MgY2NiCd (Cmmm), lattice parameters set to MgY2NiCu values
functional: optB86b-vdW
DOS near E_F (about ±0.2 eV): 0.904 states/eV per atom

GaSb-I, uniaxially strained by +3% along [111], zero transverse strain
functional: DFT (LDA)
strain energy per atom: 7.679 meV atom⁻¹
uniaxial stress (tension positive): 3.098 GPa

Al2InGaO6 (R3)
functional: DFT-PBE
calculated band gap: 3.09 eV

ScAl3C3 (P63/mmc), ε_biax = +1.5% in the (0001) plane
functional: PET-OMAD-S (machine-learned potential)
lowest zone-center optical phonon frequency (negative if imaginary): 60.74 cm⁻¹

Os2Ge3 (P-4c2)
functional: PBE0@PBE
calculated band gap: 2.02 eV

NbWGe2Si2 (Amm2)
functional: DFT-PBE
DOS near E_F (about ±0.2 eV): 0.277 states/eV per atom

WMoSe2Te2 (P-6m2)
functional: DFT (LDA)
remark: doubtful
m_e*: 0.47 m0

MgZn3S4 (P3m1), ε_biax = +0.75% in the (0001) plane
functional: DFT-PBEsol
lowest zone-center optical phonon frequency (negative if imaginary): 51.26 cm⁻¹

SnSiS4 (P2/m)
functional: PET-OMAD-S+D3(BJ) (machine-learned potential)
lowest zone-center optical phonon frequency (negative if imaginary): 116.5 cm⁻¹

SiO2 (Fddd)
functional: DFT-PBE
calculated band gap: 5.52 eV
experimental value: SiO2 (phase not stated): band gap = 9.0 eV (indirect)

24R-SiC, ε_biax = +2.4% in the (10-10) plane
functional: PET-MAD-S 1.6 (machine-learned potential)
strain energy per atom: 17.80 meV atom⁻¹
⟨σ_∥⟩ (tension positive): 11.22 GPa

GeWO5 (Pmma), uniaxially strained by +1.5% along [100]
functional: DFT-PBE
remark: doubtful
DOS near E_F (about ±0.4 eV): 0.173 states/eV per atom

VPtTe4 (P2/m), uniaxially strained by -1.6% along [100]
functional: PBE+D3(BJ)
magnetization M: 0.28 μB/atom

WMoSeSTe2 (P3m1), uniaxially strained by +0.8% along [11-20]
functional: rev-vdW-DF2
m_h* (harmonic average over directions): 1.056 m0
strain energy per atom: 0.624 meV atom⁻¹
uniaxial stress (tension positive): 1.196 GPa

Mn2BiBr (P3m1)
functional: DFT-PBE
mean atomic volume: 25.0 Å³/atom

Na4Mg2SeS3 (Fmm2), uniaxially strained by +4.5% along [010]
functional: PET-OMat-S (machine-learned potential)
mean atomic volume: 26.6 Å³/atom

Sn4S5Se3 (Pm), Pm configuration, 33% heteroatomic pairs
functional: HSEsol
calculated band gap: 1.16 eV
experimental value: SnS1.25Se0.75 (alloy, P-3m1): optical gap = 1.71 eV (300 K, piezoreflectance)

MnTe (Cmcm), +3% biaxial strain in the (001) plane
functional: DFT-PBEsol
lattice parameter along the a axis: 4.048 Å
cell parameter along the b axis: 7.568 Å
lattice constant c: 5.724 Å
density ρ: 6.913 g/cm3
average nearest-neighbor distance ⟨d_NN⟩: 2.787 Å
min. Te–1NN distance: 2.787 Å
experimental value: unstrained MnTe (hexagonal, P63/mmc): density = 6 g/cm³ (298 K)

In2GaP2Sb (P3m1)
functional: PET-MAD-S 1.6 (machine-learned potential)
remark: without LO-TO splitting
highest optical phonon frequency at Γ: 344 cm⁻¹

MnGa4 (Im-3m), -1.2% biaxial strain in the (001) plane
functional: DFT-PBEsol
maximum local spin moment: 0.980 μ_B
⟨σ_∥⟩ (tension positive): -2.531 GPa
experimental value: MnGa4 (Im-3m): ordered moment = 0.8 μB (for Mn, at 1.5 K, by neutron powder diffraction, on a polycrystal)

Ni9GaAl2 (P4/mmm), +3% uniaxial strain along [100]
functional: DFT (LDA)
maximum local spin moment: 0.115 μ_B
strain energy per atom: 3.950 meV atom⁻¹
uniaxial stress (tension positive): 4.185 GPa

TaWCN (P3m1)
functional: PET-OMAD-S (machine-learned potential)
mean atomic volume: 12.8 Å³/atom

MnFe2Co4Ni5 (Pmmm)
functional: MACE-MPA-0 (machine-learned potential)
mean atomic volume: 11.3 Å³/atom

Nb2Sn2S5Se3 (Cm)
functional: rev-vdW-DF2
formation enthalpy: -0.69 eV/atom

Li2BaSrH6 (P4/mmm)
functional: DFT-PBEsol
formation enthalpy: -0.56 eV/atom

NaAgO (F-43m), ε_biax = +2% in the (001) plane
functional: PET-MAD-S 1.6 (machine-learned potential)
strain energy per atom: 5.364 meV atom⁻¹
⟨σ_∥⟩ (tension positive): 2.853 GPa

TaVCN (P4/mmm)
functional: r2SCAN+rVV10
DOS near E_F (about ±0.2 eV): 0.533 states/eV per atom
⟨v_F⟩: 5.317 10⁵ m/s

ZnCd2Hg3S3Te3 (Cm), ε_biax = -0.5% in the (001) plane
functional: DFT-PBEsol
calculated band gap: 0.00 eV

ScInGa2O6 (P-3m1), ε_biax = -1% in the (10-10) plane
functional: DFT-PBEsol
total (electronic + ionic) dielectric constant: 17.9

wurtzite InAs, uniaxially strained by -1% along [1-100]
functional: DFT-PBE
strain energy per atom: 0.560 meV atom⁻¹
uniaxial stress (tension positive): -0.640 GPa

alpha-BeCl2 (Ibam), +2% biaxial strain in the (100) plane
functional: GLLB-SC
m_e*: 0.70 m0

rutile SnO2
functional: DFT-PBEsol
mean atomic volume: 12.2 Å³/atom
experimental value: volume = 11.97 Å³/atom (diffraction)